Calculated properties

crystal & symmetry & functional & volume [Å³ per atom] & observed \\
\hline
NaSCN & R3m & DFT (r2SCAN) & 19.6 & NaSCN (Pnma): volume = 19.36 Å³/atom (diffraction) \\